Calculated properties

crystal  symmetry  system  method  remark  result  measured
MgP2  Cmce  -  DFT (r2SCAN)  -  cell length a 7.435 Å; unit cell dimension b 8.321 Å; unit-cell parameter c 10.86 Å; mass density 2.558 g/cm^3; average nearest-neighbor distance ⟨d_NN⟩ 2.350 Å  -
Co1 Pd1  R-3m, #166  -  PBEsol+DMFT  -  calculated band gap E_g 0.00 eV  Pd0.5Co0.5 (alloy): band gap 0 eV (metallic, no gap)
Ba2Pt2Pd2P3  I-4m2  -  DFT (r2SCAN)  -  K_0 107 GPa  -
Pd1 Se1  P6_3/mmc, #194  -  DFT (PBEsol)  -  atomic volume 17.9 A^3/atom  Pd1 Se1 (P42/mbc): volume 19.50 Å³/atom (153 K, diffraction)
FeSi-type PtAl  -  -1.6% uniaxial strain along [001]  hybrid DFT (HSE06)  -  calculated band gap E_g 0.00 eV  unstrained PtAl (cubic chiral B20 (FeSi type), P213): band gap 0 eV (metallic, no gap)
orthorhombic SrCuO2  -  +2% uniaxial strain along [010], other dimensions held  hybrid DFT (HSE06)  -  highest spin moment of any atom 0.716 μB; strain energy per atom 2.521 meV/atom; uniaxial tensile stress (negative in compression) 2.849 GPa  -
LiSmPd2P2  P-3m1  on the lattice of LiSmCu2P2  PBEsol+DMFT  -  largest local d moment surviving at long times in the paramagnet 0.019 μB; largest equal-time local magnetic moment of any d shell 0.756 μB; mass enhancement factor 1.017  -
Ta3B2  P4/mbm  -  hybrid DFT (HSE06)  -  calculated band gap E_g 0.00 eV  -
Cd1 I2  -  sheet  hybrid DFT (HSE06)  -  calculated band gap E_g 3.48 eV  -
BaIrIn2  Cmcm  at 1 GPa  OFR2  -  calculated band gap E_g 0.00 eV  -
Sn2H4O2SSe  Pc  -  rVV10  -  formation enthalpy -0.25 eV per atom  -
Bi2 Ni1 O8 Pt1  P2/m, #10  -  optPBE-vdW  -  net spin moment 0.11 μB per atom  -
In5 N2 P3  Imm2, #44  -  PET-OMat-S (machine-learned potential)  -  formation enthalpy -0.03 eV per atom  -
Cu1 Ga2 Te4  P-42m, #111  -  hybrid DFT (HSE06)  doubtful: it includes the strain energy of another functional's geometry  formation enthalpy -0.32 eV per atom  -
Ba3 Ga1 In2 Mg3  P-62m, #189  -  SOGGA  -  calculated band gap E_g 0.00 eV  -
In2 Mg1 Pd4 Sm1  R-3m, #166  -  DFT (PBEsol)  -  mass density 9.439 g/cm^3; average nearest-neighbor distance ⟨d_NN⟩ 2.741 Å; cell length a 4.586 Å; unit-cell parameter c 24.05 Å; avg. NN distance at the Sm site (14 neighbors) 3.181 Å  -
As1 Ge2 Mg2 P3  Amm2, #38  P1 order with 50% unlike pairs  DFT (PBEsol)  -  atomic volume 23.0 A^3/atom  -
Bi4 Br2 O6 Sr1  I4/mmm, #139  -  rVV10  -  single-crystal elastic constant C33 40.23 GPa; single-crystal elastic constant C44 19.83 GPa; Hill-averaged Poisson ratio 0.261  -
TaNiSi2  Cmcm  -  DFT (r2SCAN)  -  electronic density of states near the Fermi level (within about 0.2 eV) 0.442 states/eV per atom; Voigt–Reuss–Hill shear modulus 74.71 GPa; Young's modulus E in the Hill approximation 196.6 GPa; Hill-averaged Poisson ratio 0.316; longitudinal sound velocity v_l (polycrystalline) 5.550 km/s; transverse sound velocity v_t of the polycrystalline aggregate 2.879 km/s  -
Cd1 Te2 Zn1  P3m1, #156  -  MS2  -  calculated direct band gap 1.015 eV  -
As4 Be1 Pb2 Zn1  I-42m, #121  -  DFT (LDA)  -  reflectance R at λ = 589 nm 41.36 %; refractive index at a wavelength of 589 nm 3.389; optical extinction coefficient at a wavelength of 589 nm 1.963; refractive index at a wavelength of 193 nm 0.978; optical extinction coefficient at a wavelength of 193 nm 2.151  -
Cl4 I2 Te1 Tl2  I4/m, #87  -  DFT (PBEsol)  -  calculated direct band gap 2.203 eV  -
Cd1 Cs2 Ge1 O4  I-4, #82  -  DFT (PBEsol)  -  electron effective mass 0.36 mₑ  -
Ag2 Co5 Ir1  Amm2, #38  +1% uniaxial strain along [001]  optPBE-vdW  -  electronic density of states near the Fermi level (within about 0.2 eV) 1.190 states/eV per atom; spin polarization around the Fermi energy -67.13 %; highest spin moment of any atom 1.794 μB  -